How well do first-principles methods describe AgCrSe2 (R3m)?

Curie-Weiss temperature
- lab: 75 K (from the magnetic susceptibility, on a single crystal)
- calculated, r2SCAN: 191 K

Longitudinal speed of sound
- lab: 3.651 km/s (295 K, ultrasonic pulse-echo)
- lab: 3.65 km/s (at room temperature, by the ultrasonic pulse-echo method)
- calculated, r2SCAN, from the elastic constants: 4.11 km/s
- calculated, r2SCAN: 4.11 km/s

Lattice constant c
- lab: 21.154 Å (ordered low-temperature rhombohedral phase, 341 K, neutron powder diffraction)
- lab: 21.217 Å (powder X-ray diffraction)
- calculated, r2SCAN: 21.09 Å
- calculated, PBE: 21.08 Å
- calculated, PBEsol: 20.68 Å

Transverse speed of sound
- lab: 1.783 km/s (295 K, ultrasonic pulse-echo)
- lab: 1.78 km/s (at room temperature, by the ultrasonic pulse-echo method)
- calculated, r2SCAN, from the elastic constants: 2.03 km/s
- calculated, r2SCAN: 2.03 km/s

Bulk modulus
- lab: 57.8 GPa (roughly, at room temperature, from ultrasonic speeds of sound)
- calculated, r2SCAN: 71 GPa
- calculated, r2SCAN+rVV10: 75 GPa

Lattice thermal conductivity at 300 K
- lab: 0.55 W/(m K) (thermal conductivity, polycrystal, 295 K, laser flash diffusivity with DSC heat capacity)
- lab: 0.6 W/(m K) (thermal conductivity, polycrystal, 295 K, less the electrons' part, light flash diffusivity with Dulong-Petit heat capacity)
- calculated, Slack's formula on r2SCAN's elastic constants: 3.09 W/(m K)